Compound & Space group & System & Theory & Remark & Result & experiment \\
\hline
S2 W1 & - & isolated sheet, biaxial strain ε$_{∥}$ = +4% & r²SCAN & - & calculated direct gap E$_{g}$,dir 1.469 eV & - \\
w-InN & - & - & rev-vdW-DF2 & - & cell volume per atom 16.2 Å³/atom & volume = 15.39 Å³/atom (diffraction) \\
As1 La1 Rh1 & I4$_{1}$md & - & PW91 & - & DOS within ~0.2 eV of E$_{F}$ 0.550 states/eV per atom & - \\
CoPdGe2Si2 & R-3m & - & PBEsol & - & mass density 6.751 g/cm^3; mean distance to the closest neighbouring atom 2.367 Å; lattice parameter a 3.899 Å; unit-cell parameter c 20.56 Å; average Pd-site bond length (8 nearest neighbors) 2.558 Å & - \\
ZrS2 & P42/nmc & - & LDA & doubtful: it includes the strain energy of another functional's geometry & energy per atom referenced to the Fm$\bar{3}$m structure -61.73 meV atom⁻¹ & - \\
diamond-cubic Ge & - & - & r²SCAN+rVV10 & without LO-TO splitting & top zone-centre optical mode 300 cm⁻¹ & highest zone-centre phonon = 301 cm⁻¹ (Raman spectroscopy) \\
LaYC2I2 & Cm & +2.4% biaxial strain in the (001) plane & vdW-DF-cx & - & DOS within ~0.2 eV of E$_{F}$ 0.303 states/eV per atom; strain energy per atom 7.561 meV atom⁻¹; average in-plane stress (tensile positive) 1.881 GPa & - \\
L10 MnGa & - & antiferromagnetic order between adjacent (110) planes & PBEsol & - & net magnetization 0.00 Bohr magnetons per atom & - \\
Fe2 Ni4 Pd1 Pt1 & Pmmm & - & PBEsol & - & net magnetization 1.15 Bohr magnetons per atom & - \\
InGa3As2Sb2 & Amm2 & +4.5% biaxial strain in the (010) plane & HSE06 & doubtful: the step to a band edge, which was taken from another method's bands, may not hold here & calculated band-gap energy 0.00 eV & - \\
RuCo & P3m1 & +1% biaxial strain in the (0001) plane & PBEsol & - & relative change in the (0001) interplanar spacing -0.644 % & - \\
Re2 Se1 Ta2 Te7 & P3m1 & - & HSEsol & - & calculated band-gap energy 0.00 eV & - \\
Hf1 O6 Sr2 Ti1 & P4/mmm & -2% equibiaxial strain in (001) & PBEsol & - & relative change in the (001) interplanar spacing 1.052 % & - \\
ordered Si$_{0.5}$Ge$_{0.5}$ & Cm & ε_[100] = +1.5%, uniaxial & PBEsol & - & strain energy per atom 2.000 meV atom⁻¹; uniaxial stress σ (positive in tension) 1.961 GPa & - \\
Al2 Ca1 O6 Zr1 & P4/mmm & - & PBEsol & doubtful & directionally averaged hole effective mass (harmonic mean) 0.766 mₑ & - \\
TaWMo2C4 & P-6m2 & +1.5% uniaxial strain along [1-100] & PBEsol & - & average lateral strain -0.643 % & - \\
ordered MgS$_{0.8}$Te$_{0.2}$ & R3m & - & HSE06 & - & calculated direct gap E$_{g}$,dir 2.043 eV & - \\
ordered Sn$_{0.25}$Si$_{0.25}$Ge$_{0.5}$ & P3m1 & - & MACE-MPA-0 (machine-learned potential) & - & cell volume per atom 25.4 Å³/atom & - \\
TiW3N2 & Imm2 & - & LAK & - & calculated band-gap energy 0.00 eV & - \\
Re1 S1 Se1 & - & isolated sheet & PBE & doubtful & workfunction 4.16 eV & - \\
As1 Fe1 Mn1 & P4/nmm & - & LDA & doubtful: it includes the strain energy of another functional's geometry & formation energy per atom -0.17 eV atom⁻¹ & - \\
ordered Hf$_{0.25}$Ti$_{0.75}$N & R$\bar{3}$m & - & PBEsol & - & cell volume per atom 9.8 Å³/atom & - \\
ordered In$_{0.8}$Al$_{0.2}$As & R3m & - & PBEsol & - & formation energy per atom -0.23 eV atom⁻¹ & - \\
Se & P3$_{1}$21 & - & LDA & - & cell volume per atom 22.8 Å³/atom & volume = 26.10 Å³/atom (diffraction) \\
Ta1 Te2 & P6$_{3}$/mmc & - & r²SCAN+rVV10 & - & minimum optical phonon frequency ω$_{min}$ at the Γ point (imaginary modes negative) 20.85 cm⁻¹ & - \\
Ca1 O4 Zn3 & Amm2 & - & r²SCAN & doubtful & directionally averaged hole effective mass (harmonic mean) 0.738 mₑ & - \\
YOI & P4/nmm & on the lattice of BiOI & PBE+D3(BJ) & - & static dielectric constant κ 15.9 & - \\
Si2As2O & Cmc21 & - & PBEsol+D3 & - & directionally averaged hole effective mass (harmonic mean) 0.804 mₑ & - \\
2H-CuGaO$_{2}$ & - & - & PBE & - & lattice parameter a 3.022 Å; unit-cell parameter c 11.57 Å; mass density 6.001 g/cm^3; mean distance to the closest neighbouring atom 1.910 Å & CuGaO2 (R-3m): density = 6.034 g/cm³ (X-ray) \\
Bi1 Na1 O2 & C2/m & - & LDA & - & formation energy per atom -1.32 eV atom⁻¹ & - \\
Mg1 O1 P4 Sc4 & P$\bar{4}$3m & - & MACE-MPA-0 (machine-learned potential) & without LO-TO splitting & top zone-centre optical mode 504 cm⁻¹ & - \\
In1 P1 S4 & I$\bar{4}$ & - & PET-OMAD-S (machine-learned potential) & - & cell volume per atom 24.0 Å³/atom & volume = 23.87 Å³/atom (diffraction) \\